Computed values

Crystal  Space group  System  experiment  Method  Average volume per atom [A^3/atom]
Cu3La2AlO6  C2/m, monoclinic  -  -  r²SCAN  14.9
K2Te (dipotassium telluride)  Fm-3m, cubic  at 3 GPa  K2Te (Fm-3m) at ambient pressure: volume = 45.15 Å³/atom (diffraction)  PBE+D4  39.1
TaRhCo2  P4/mmm, tetragonal  -  -  r²SCAN  12.7
delafossite copper aluminum dioxide  R-3m, rhombohedral  -3% biaxial strain in the (0001) plane  unstrained CuAlO2 (R-3m): volume = 10.04 Å³/atom (diffraction)  rigid-ion Morse (force field)  9.3
La6AlInN2  Fm-3m  -  -  optB88-vdW  27.3
alpha-elemental tin  Fd-3m, cubic  -1% biaxial strain in the (001) plane  unstrained Sn (Fd-3m): volume = 34.19 Å³/atom (diffraction)  PBE  36.9
cubic BAs  F-43m  -3% biaxial strain in the (001) plane  unstrained BAs (F-43m): volume = 13.63 Å³/atom (diffraction)  PBEsol  13.0
hcp elemental lead  -  -  volume = 29.31 Å³/atom (diffraction)  PET-OMat-S (machine-learned potential)  32.4